We ran hybrid DFT (HSE06) on Ga4N2PAs (space group I-42m) and found that its calculated band gap E_g is 0.00 eV.

When Ti4V4CN7 (space group Amm2) is calculated with BLYP, the calculated band gap E_g is 0.00 eV.

When MgOsO3 (space group R-3) is calculated with DFT (PBEsol), the calculated band gap E_g is 0.00 eV.

We ran DFT (LDA) on AgCu2In (space group P4/mmm) and found that its calculated band gap E_g is 0.00 eV.

We ran GLLB-SC on Si2COS (space group Cc) (-2.4% uniaxial strain along [010]) and found that its calculated band gap E_g is 4.59 eV.

When NaLiO2 (space group P63/mmc) is calculated with HSEsol, the calculated band gap E_g is 4.31 eV.

We ran DFT (PBEsol) on Ti3MoSi4 (space group Pmmm) (-0.75% biaxial strain in the (010) plane) and found that its calculated band gap E_g is 0.00 eV.

We ran DFT (PBE) on SnWO5 (space group I4mm) (at 6 GPa) and found that its calculated band gap E_g is 2.13 eV.

We ran HSE06@PBE on GaBN2 (space group P3m1) (+1.6% biaxial strain in the (0001) plane, other dimensions held) and found that its calculated band gap E_g is 4.41 eV.

We ran DFT (PBE) on HfO2 (space group P6422) (at 1 GPa) (remark: doubtful: the cell's symmetry or starting geometry may have kept it from a lower structure) and found that its calculated band gap E_g is 4.49 eV. As measured, HfO2 (monoclinic, P21/c) at ambient pressure has a band gap of 6.0 eV (approximate).

When scheelite-type CaMoO4 (-1.5% biaxial strain in the (001) plane) is calculated with DFT (PBEsol), the calculated band gap E_g is 3.38 eV. In the lab, unstrained CaMoO4 (I41/a) shows a band gap of 3.87 eV (powder, optical band gap).

We ran DFT (PBEsol) on Na4SeSO8 (space group F222) (-3.6% uniaxial strain along [100]) and found that its calculated band gap E_g is 3.86 eV.

When MgZnO2 (space group P3m1) (+1.2% biaxial strain in the (0001) plane) is calculated with DFT (PBEsol), the calculated band gap E_g is 1.50 eV. In the lab, MgZnO2 (alloy, P63mc) shows a band gap of 4.5 eV (film).

When Co4Pt2TiNiAl8 (space group Imm2) (+1% biaxial strain in the (001) plane) is calculated with optB88-vdW, the calculated band gap E_g is 0.00 eV.

We ran DFT (PBEsol) on InAlPSb (space group P-4m2) (-2% uniaxial strain along [100]) and found that its calculated band gap E_g is 0.00 eV.

When ZrSiO4 (space group P-3m1) is calculated with hybrid DFT (HSE06), the calculated band gap E_g is 5.33 eV. Experiment gives ZrSiO4 (I41/amd) a band gap of 7.1 eV (estimate from synchrotron-excited luminescence spectra).